formula  space group  system  functional  result  measured
LaCuOS  P4/nmm  at the r2SCAN geometry  G0W0@r2SCAN  calculated least direct gap 3.09 eV  band gap 3.1 eV (ZrCuSiAs type, direct)
Ba2Cu2O3  C2/m  -  GW (G0W0@r2SCAN)  calculated least direct gap 3.91 eV; quasiparticle weight at valence top 0.69; quasiparticle weight at conduction bottom 0.76; calculated band gap with spin-orbit coupling 3.66 eV; calculated least direct gap with spin-orbit coupling 3.89 eV  -
VTe  P4/nmm  -  HSE  calculated least direct gap 0.95 eV  -
K3Cu3Th2S7  Cmcm  on the r2SCAN structure  G0W0@HSE06  calculated least direct gap 2.89 eV  optical gap 2.49 eV (at an unstated temperature, by optical spectroscopy)
KAg2SbS4  I-42m  structure relaxed with r2SCAN+rVV10  G0W0@r2SCAN  calculated least direct gap 2.47 eV  -
MgTiN2  R-3m  -  GW (G0W0@r2SCAN)  calculated least direct gap 2.31 eV  -
LaScO2S  P4mm  -  GW (G0W0@r2SCAN)  calculated least direct gap 5.53 eV; calculated band gap with spin-orbit coupling 4.94 eV; calculated least direct gap with spin-orbit coupling 5.49 eV  -
Mo2SbO8  C2/m  -  HSE  calculated least direct gap 0.89 eV  -
SrCd2Sb2  P-3m1  -  revTPSS  calculated least direct gap 0.21 eV  -
BaCuSF  P4/nmm  at the r2SCAN geometry  G0W0@r2SCAN  calculated least direct gap 3.15 eV  band gap 3.2 eV (optical measurement)
CsPoF6  R-3m  -  HSE  calculated least direct gap 1.62 eV; calculated band gap with spin-orbit coupling 1.61 eV  -
Na2FeO3  C2/m  -  r2SCAN+U  calculated least direct gap 1.20 eV  -
pyrite-type RuS2  Pa-3  at the r2SCAN geometry  G0W0@HSE06  calculated least direct gap 1.87 eV  smallest direct gap 1.85 eV
Sr3Cr2NbO9  P-3m1  -  HSE  calculated least direct gap 1.34 eV  -
Cs8I3Br4  C2/m  -  HSE  calculated least direct gap 0.68 eV; calculated band gap with spin-orbit coupling 0.49 eV  -
kesterite Cu2ZnSnSe4  -  -  GW (G0W0@HSE06)  calculated least direct gap 1.05 eV  band gap 1.0 eV